{"formula": "WZ AlAs", "lab value": "AlAs (zinc blende, F-43m): highest zone-centre phonon 363 cm⁻¹ (Raman)", "xc": "PBEsol", "remark": "without LO-TO splitting", "highest Γ-point phonon frequency [cm^-1]": 357}
{"formula": "RbZn4As3", "sg": "P4/mmm", "case": "-0.75% biaxial strain in the (001) plane", "xc": "PBE", "remark": "without LO-TO splitting", "highest Γ-point phonon frequency [cm^-1]": 220}
{"formula": "AlB2N3", "sg": "Fmm2", "case": "at 1 GPa", "xc": "rVV10", "remark": "without LO-TO splitting", "highest Γ-point phonon frequency [cm^-1]": 1178}
{"formula": "rutile PbO2", "case": "-0.8% uniaxial strain along [110]", "lab value": "unstrained PbO2 (P42/mnm): highest zone-centre phonon 653 cm⁻¹ (Raman)", "xc": "PET-OMat-S (machine-learned potential)", "remark": "without LO-TO splitting", "highest Γ-point phonon frequency [cm^-1]": 579}
{"formula": "Al1 Ru1 Ti2", "sg": "P4/mmm", "xc": "MACE-MPA-0 (machine-learned potential)", "remark": "without LO-TO splitting", "highest Γ-point phonon frequency [cm^-1]": 341}
{"formula": "Cr2MoO9", "sg": "P4/mmm", "xc": "CHGNet 0.3.0 (machine-learned potential)", "remark": "without LO-TO splitting", "highest Γ-point phonon frequency [cm^-1]": 684}
{"formula": "W3ZrSi5", "sg": "Cm", "xc": "SevenNet-l3i5 (machine-learned potential)", "remark": "without LO-TO splitting", "highest Γ-point phonon frequency [cm^-1]": 455}
{"formula": "HfSi5C4Ge2", "sg": "Pmm2", "xc": "PET-OMat-S (machine-learned potential)", "remark": "without LO-TO splitting", "highest Γ-point phonon frequency [cm^-1]": 720}